Simulation summary

We ran Tersoff (force field) on C2Si (space group P3m1) (-1.2% biaxial strain in the (0001) plane) and found that its strain energy per atom is 99.17 meV atom⁻¹ and its half-trace of the in-plane stress tensor (compression negative) is -135.4 GPa. We ran PBEsol on ordered In0.5Al0.5N (space group P-6m2) and found that its a is 3.555 Å, its length of lattice vector c is 4.600 Å, its ρ_calc is 5.601 g/cm^3 and its avg. NN distance rNN is 2.053 Å. When CdNiS2 (space group Fd-3m) is calculated with PET-OMat-S (machine-learned potential), the bulk modulus B0 is 79 GPa. When Al3GaIn2N6 (space group Cm) is calculated with PBEsol, the a is 11.92 Å, the lattice constant b is 3.249 Å, the length of lattice vector c is 7.801 Å, the ρ_calc is 5.281 g/cm^3, the avg. NN distance rNN is 1.940 Å and the lattice angle β of the conventional cell is 104.9 degrees. In experiments on unstrained HgSe (F-43m), the highest zone-centre phonon is 133 cm⁻¹ (90 K, Raman scattering). When zinc-blende HgSe (space group F-43m) (-1.2% biaxial strain in the (111) plane) is calculated with PBEsol (remark: without LO-TO splitting), the highest Γ-point phonon frequency is 130 cm-1. We ran PBEsol on Al6P5N (space group P31m) and found that its hole conductivity effective mass (directional harmonic mean) is 0.428 mₑ, its shear modulus (VRH average) is 49.31 GPa, its Young's modulus (Voigt–Reuss–Hill average) is 126.8 GPa, its elastic stiffness c11 is 171.5 GPa and its elastic stiffness c12 is 70.27 GPa. When magnesium tin nitride (space group P3m1) is calculated with PW91, the bulk modulus B0 is 109 GPa. We ran PBEsol on N2ScY (space group P4/mmm) and found that its formation energy is -1.90 eV per atom. When unstrained AgCl (Fm-3m) is measured, the electronic permittivity is 4. When rock-salt silver chloride (+3% uniaxial strain along [001]) is calculated with r2SCAN+D4, the wavenumber of the lowest-lying optical phonon at the Brillouin zone centre (negative if imaginary) is 84.03 cm-1 and the orientationally averaged electronic relative permittivity εr,∞ is 4.537. When ordered AuAl1.25Ga0.75 (space group P-42m) (P-42m order with 42% unlike pairs) is calculated with MACE-MPA-0 (machine-learned potential), the formation energy is -0.36 eV per atom. When In2GaP2As (space group Imm2) is calculated with PBEsol, the bulk modulus B0 is 68 GPa. When Co3GePtSi3 (space group Pm) (-1.2% biaxial strain in the (001) plane) is calculated with r²SCAN, the computed energy band gap is 0.00 eV. When CuAu-ordered AlGaN2 (space group P-4m2) is calculated with PBE0, the computed Eg^dir is 4.630 eV. We ran PW91 on CoFe2Ni4Pd (space group Pmmm) and found that its magnetization M is 1.28 Bohr magnetons per atom. We ran PBE on FeNiPdPt (space group Pmmm) (+1.2% biaxial strain in the (010) plane) and found that its distance from Pt to its farthest first-shell neighbor is 2.726 Å and its out-of-plane strain ε⊥ for the (010) orientation is -1.358 %. We ran SevenNet-l3i5 (machine-learned potential) on AlCuPtRu2 (space group I4mm) and found that its wavenumber of the lowest-lying optical phonon at the Brillouin zone centre (negative if imaginary) is 100.2 cm-1. When HfO2 (monoclinic, P21/c) at ambient pressure is measured, the smallest direct gap is 5.61 eV (powder, 300 K, diffuse reflectance). We ran PBE0@PBE on HfO2 (space group P42/nmc) (at 4 GPa) and found that its computed Eg^dir is 7.304 eV. When Co2InLiO4 (space group C2/m) (on the lattice of LiAgCo2O4) is calculated with RPBE, the magnetization M is 0.75 Bohr magnetons per atom. When CoNi3Si8 (space group Pm-3m) is calculated with PBEsol, the a is 5.356 Å, the ρ_calc is 4.969 g/cm^3, the avg. NN distance rNN is 2.308 Å, the shortest bond length from Co to its first coordination sphere is 2.302 Å and the distance from Co to its farthest first-shell neighbor is 2.302 Å. When B1 zirconium nitride is calculated with r²SCAN (remark: without LO-TO splitting), the highest Γ-point phonon frequency is 489 cm-1. We ran MACE-MPA-0 (machine-learned potential) on HfS8W (space group P422) and found that its formation energy is -0.52 eV per atom. We ran SevenNet-l3i5 (machine-learned potential) on AgNa3S2 (space group Ibam) (-0.5% biaxial strain in the (001) plane) and found that its strain energy per atom is 0.169 meV atom⁻¹ and its half-trace of the in-plane stress tensor (compression negative) is -0.229 GPa. We ran revPBE on MoN2Zr (space group P-6m2) and found that its N(E) within ~0.2 eV of EF is 0.426 states/eV per atom. In the lab, unstrained Sr2RuO4 (I4/mmm) shows a volume of 13.63 Å³/atom (295 K, diffraction). We ran PET-OMat-S (machine-learned potential) on layered perovskite distrontium ruthenate (+1% uniaxial strain along [100]) and found that its V/N is 14.1 Å³/atom. When 2H-tungsten diselenide (space group P6_3/mmc) (-2% biaxial strain in the (0001) plane) is calculated with GFN1-xTB (tight binding), the strain energy per atom is 9.883 meV atom⁻¹ and the half-trace of the in-plane stress tensor (compression negative) is -4.367 GPa. When YScInN3 (space group Imm2) is calculated with PBEsol, the V/N is 12.7 Å³/atom. When ordered Ta0.2Nb0.8N (space group P-6m2) is calculated with PBE, the N(E) within ~0.2 eV of EF is 0.101 states/eV per atom. In experiments on K3Sb (P63/mmc), the band gap is 1.1 eV (hexagonal, n-type photocathode). We ran PBE0 on potassium antimonide (space group P6_3/mmc) and found that its computed Eg^dir is 1.501 eV. When Ba3OPb (space group Pm-3m) (on the lattice of Sr3PbO) is calculated with vdW-DF-cx, the N(E) within ~0.2 eV of EF is 0.198 states/eV per atom, the shear modulus (VRH average) is 40.64 GPa, the Young's modulus (Voigt–Reuss–Hill average) is 104.7 GPa, the elastic stiffness c11 is 151.8 GPa, the elastic stiffness c12 is 47.57 GPa and the elastic stiffness c44 is 34.38 GPa. We ran PBEsol+D3(BJ) on a sheet of InTe (on the lattice of InSe) and found that its electron affinity χ is 3.67 eV. We ran rev-vdW-DF2 on Ge2PbSnTe5 (space group P3m1) (+3% biaxial strain in the (0001) plane, other dimensions held) (remark: doubtful) and found that its strain energy per atom is 13.59 meV atom⁻¹. When BaCaHf2O6 (space group P4/mmm) is calculated with PBE, the V/N is 14.3 Å³/atom.